r²SCAN run on AgCuF6 (silver copper fluoride) (space group R-3) (remark: doubtful; without LO-TO splitting) finished: highest Γ-point phonon frequency = 514 cm-1
rVV10 run on β-vanadium pentoxide, -2.4% equibiaxial strain in (001) (remark: without LO-TO splitting) finished: highest Γ-point phonon frequency = 1051 cm-1; vs experiment: unstrained V2O5 (P21/m): highest zone-centre phonon 1017 cm⁻¹ (powder, Raman spectroscopy)
GGA-PBEsol run on CdHg5Te6 (space group P3m1), +1.6% uniaxial strain along [0001], other dimensions held (remark: without LO-TO splitting) finished: highest Γ-point phonon frequency = 143 cm-1
HSE run on B2Al4P5As (space group P3m1) (remark: without LO-TO splitting) finished: highest Γ-point phonon frequency = 730 cm-1
r²SCAN run on intermetallic BaCdPb (space group P63/mmc) (remark: without LO-TO splitting) finished: highest Γ-point phonon frequency = 129 cm-1
r²SCAN run on LaMo2Si2C (space group P4/mmm), +2.4% uniaxial strain parallel to [110] (remark: without LO-TO splitting) finished: highest Γ-point phonon frequency = 493 cm-1
GGA-PBEsol run on In2Ga2N3As (space group Pmm2) (remark: without LO-TO splitting) finished: highest Γ-point phonon frequency = 543 cm-1
r²SCAN run on HfGeO4 (space group Cmmm), +3% biaxial strain in the (001) plane, other dimensions held (remark: without LO-TO splitting) finished: highest Γ-point phonon frequency = 751 cm-1
HSE run on β-beryllium oxide, -2% uniaxial strain parallel to [110] (remark: without LO-TO splitting) finished: highest Γ-point phonon frequency = 1005 cm-1; vs experiment: unstrained BeO (bromellite, P63mc): highest zone-centre phonon 1097 cm⁻¹ (Raman)
PET-OMat-S (machine-learned potential) run on GaB2 (space group P6/mmm), on the lattice of AlB2 (remark: without LO-TO splitting) finished: highest Γ-point phonon frequency = 913 cm-1
GGA-PBEsol run on LiY2AuO2Te2 (space group P-4m2), under uniaxial strain of +2.4% in the [100] direction, other dimensions fixed (remark: without LO-TO splitting) finished: highest Γ-point phonon frequency = 459 cm-1
PET-OMat-S (machine-learned potential) run on intermetallic Ni2Co3Pd (space group P-6m2), -1.5% equibiaxial strain in (11-20) (remark: without LO-TO splitting) finished: highest Γ-point phonon frequency = 300 cm-1